crystal  space group  case  lab value  functional  result
α-calcium hydride  -  -  a = 5.925, b = 3.581, c = 6.776 Å (diffraction, on the paper's own axes)  r2SCAN  unit-cell parameter a 5.895 Å; lattice constant b 3.559 Å; unit-cell parameter c 6.772 Å
Zr$_3$Se$_2$S$_4$  -  2D sheet  -  r2SCAN  unit-cell parameter a 6.461 Å; lattice constant b 11.19 Å; mean nearest-neighbour distance 2.596 Å; thickness excluding van der Waals radii 3.211 Å; average nearest-neighbor distance around Zr (CN = 6) 2.612 Å
PbAs2O6  P-31m  -  a = 4.87, c = 5.49 Å (PbSb2O6 type), density = 6.42 g/cm³ (288 K, specific gravity 15/15 C, crystalline salt)  PBEsol  unit-cell parameter a 4.929 Å; unit-cell parameter c 5.474 Å; ρ 6.532 g/cm³; mean nearest-neighbour distance 1.934 Å; average nearest-neighbor distance around As (CN = 6) 1.859 Å
LiMg$_2$Ga  Fm-3m, #225  -  a = 6.569 Å (diffraction)  LDA  unit-cell parameter a 6.528 Å; ρ 2.991 g/cm³; mean nearest-neighbour distance 2.827 Å; shortest nearest-neighbor distance 2.827 Å
InGa5N6  R3  Si substituting for Ga (site 3 of 3), 1 in 10  -  PBEsol  unit-cell parameter a 5.608 Å; unit-cell parameter c 15.76 Å; average distance from the dopant site to its 4 nearest neighbors 1.778 Å; relative variation of the volume per atom -0.476 %
SnSiC2  P3m1  -  -  PBE  unit-cell parameter a 3.349 Å; unit-cell parameter c 16.52 Å
Ge$_2$SiN$_4$  Cc, #9  -  -  PBEsol  unit-cell parameter a 6.728 Å; lattice constant b 9.448 Å; unit-cell parameter c 5.787 Å
ordered GaTe$_{0.5}$Se$_{0.5}$  P3m1, #156  -  -  PBE+D3(BJ)  unit-cell parameter a 3.940 Å; unit-cell parameter c 16.16 Å; ρ 5.290 g/cm³; mean nearest-neighbour distance 2.517 Å; average layer spacing d$_{avg}$ 8.079 Å
Ba3Ti2SnO9  Cmm2  N substituting for O (next to 2 Sn), 5.56% N  -  r2SCAN  unit-cell parameter a 5.705 Å; lattice constant b 17.12 Å; unit-cell parameter c 4.145 Å; average distance from the dopant site to its 2 nearest neighbors 2.096 Å; relative variation of the volume per atom 0.879 %
Ba$_3$Al$_2$Si$_2$  Immm, #71  -  a = 4.204, b = 5.081, c = 19.57 Å (diffraction, on the paper's own axes)  PBEsol  unit-cell parameter a 4.269 Å; lattice constant b 5.019 Å; unit-cell parameter c 19.89 Å; ρ 4.068 g/cm³; mean nearest-neighbour distance 2.938 Å; shortest nearest-neighbor distance 2.529 Å
HfTiN  Cmmm, #65  -  -  r2SCAN  unit-cell parameter a 7.021 Å; lattice constant b 7.499 Å; unit-cell parameter c 3.142 Å; ρ 9.651 g/cm³; mean nearest-neighbour distance 2.132 Å; shortest nearest-neighbor distance 2.102 Å
TaC (tantalum carbide)  P6$_3$mc, #186  -  -  r2SCAN  unit-cell parameter a 3.412 Å; unit-cell parameter c 11.07 Å
2H-tungsten diselenide  P6$_3$/mmc, #194  $\mathrm{Br_{Se}}$ center, 25% Br doping, +1% biaxial strain in the (0001) plane  -  PBE+D3(BJ)  unit-cell parameter a 3.310 Å; unit-cell parameter c 13.11 Å; average distance from the dopant site to its 3 nearest neighbors 2.712 Å; relative variation of the volume per atom 3.046 %
ordered Sc$_{0.25}$In$_{0.25}$Al$_{0.5}$N  R3m, #160  -  -  PBE  unit-cell parameter a 3.083 Å; unit-cell parameter c 30.25 Å
MoSeS  P-3m1  Sb substituting for Se (site 1 of 2), 25% Sb  -  r²SCAN+D3(BJ)  unit-cell parameter a 3.215 Å; unit-cell parameter c 26.08 Å; average distance from the dopant site to its 3 nearest neighbors 2.860 Å; relative variation of the volume per atom 1.790 %
YSi$_2$ (yttrium disilicide)  P6/mmm, #191  -  a = 3.85, c = 4.14 Å (AlB2 type)  r2SCAN  unit-cell parameter a 4.063 Å; unit-cell parameter c 4.001 Å
Sc$_2$MnSe$_4$  I4$_1$/amd, #141  $\mathrm{Sb_{Mn}}$ center, 1 out of 4  -  PBE  unit-cell parameter a 7.983 Å; unit-cell parameter c 11.15 Å; average distance from the dopant site to its 4 nearest neighbors 2.737 Å; relative variation of the volume per atom 2.604 %
TiZrCN  P4/mmm, #123  -  -  r2SCAN  unit-cell parameter a 3.206 Å; unit-cell parameter c 4.435 Å; ρ 6.016 g/cm³; mean nearest-neighbour distance 2.218 Å; shortest nearest-neighbor distance 2.218 Å
In3GaSe4  Cm  -  -  PBE+D3(BJ)  unit-cell parameter a 16.57 Å; lattice constant b 3.957 Å; unit-cell parameter c 6.873 Å; ρ 5.431 g/cm³; mean nearest-neighbour distance 2.586 Å; interaxial angle β in the conventional cell 97.95 °
MnFe$_3$  P4/mmm, #123  -  -  PBEsol  unit-cell parameter a 2.766 Å; unit-cell parameter c 5.620 Å
BaNiS$_2$  P4/nmm, #129  $\mathrm{Al_{Ni}}$ center, 12.5% Al doping  -  PBEsol  unit-cell parameter a 4.372 Å; unit-cell parameter c 8.779 Å; average distance from the dopant site to its 5 nearest neighbors 2.353 Å; relative variation of the volume per atom 1.707 %
ordered Ge$_{2.5}$Si$_{0.5}$C  P3m1, #156  -  -  PBEsol  unit-cell parameter a 3.587 Å; unit-cell parameter c 12.03 Å
Y3TlZnP4  P-43m  -  -  PBE  unit-cell parameter a 6.479 Å; ρ 4.032 g/cm³; mean nearest-neighbour distance 2.639 Å; average nearest-neighbor distance around P (CN = 4) 2.663 Å
BP (boron phosphide)  Imm2, #44  $\mathrm{Sn_{P}}$ center, -1.2% biaxial strain in the (110) plane, 1/16 doping  -  PBEsol  unit-cell parameter a 3.159 Å; lattice constant b 3.249 Å; unit-cell parameter c 4.467 Å; average distance from the dopant site to its 4 nearest neighbors 2.166 Å; relative variation of the volume per atom 1.282 %
LuF$_3$ (lutetium fluoride)  P-3m1, #164  with +1.2% equibiaxial strain applied parallel to (0001)  -  PBE  unit-cell parameter a 3.919 Å; unit-cell parameter c 4.245 Å
MgCd$_3$Zn$_2$S$_6$  P3m1, #156  $\mathrm{Ag_{Cd}}$ center (site 2 of 3), 1 out of 9  -  PBE  unit-cell parameter a 4.026 Å; unit-cell parameter c 20.05 Å; average distance from the dopant site to its 4 nearest neighbors 2.498 Å; relative variation of the volume per atom -0.681 %
TiO (titanium monoxide)  P6$_3$/mmc, #194  -  -  PBEsol  unit-cell parameter a 2.747 Å; unit-cell parameter c 5.722 Å
ordered W$_{0.75}$Mo$_{0.25}$SSe  P-6m2, #187  $\mathrm{Cl_{Se}}$ center (next to 3 Mo), 1 out of 12  -  PBE+D3(BJ)  unit-cell parameter a 3.201 Å; unit-cell parameter c 24.89 Å; average distance from the dopant site to its 3 nearest neighbors 2.478 Å; relative variation of the volume per atom -0.635 %
ZrS$_2$ (zirconium disulfide)  -  2D sheet, in-plane strain ε$_{xx}$ = ε$_{yy}$ = -0.75%  -  PBEsol  unit-cell parameter a 3.606 Å; thickness excluding van der Waals radii 2.923 Å
MoSe$_2$ (molybdenum diselenide)  -  2D sheet  -  PBEsol  unit-cell parameter a 3.265 Å; mean nearest-neighbour distance 2.514 Å; thickness excluding van der Waals radii 3.327 Å; average nearest-neighbor distance around Mo (CN = 6) 2.514 Å
HfSTe  P3m1, #156  $\mathrm{Cl_{S}}$ center, 1 out of 9  -  PBE+D3(BJ)  unit-cell parameter a 3.735 Å; unit-cell parameter c 6.255 Å; average distance from the dopant site to its 3 nearest neighbors 2.674 Å; relative variation of the volume per atom 0.310 %
Ag (silver)  -  $\mathrm{Au_{Ag}}$ center, 1 out of 27  -  r2SCAN  unit-cell parameter a 4.106 Å; average distance from the dopant site to its 12 nearest neighbors 2.907 Å; relative variation of the volume per atom 0.061 %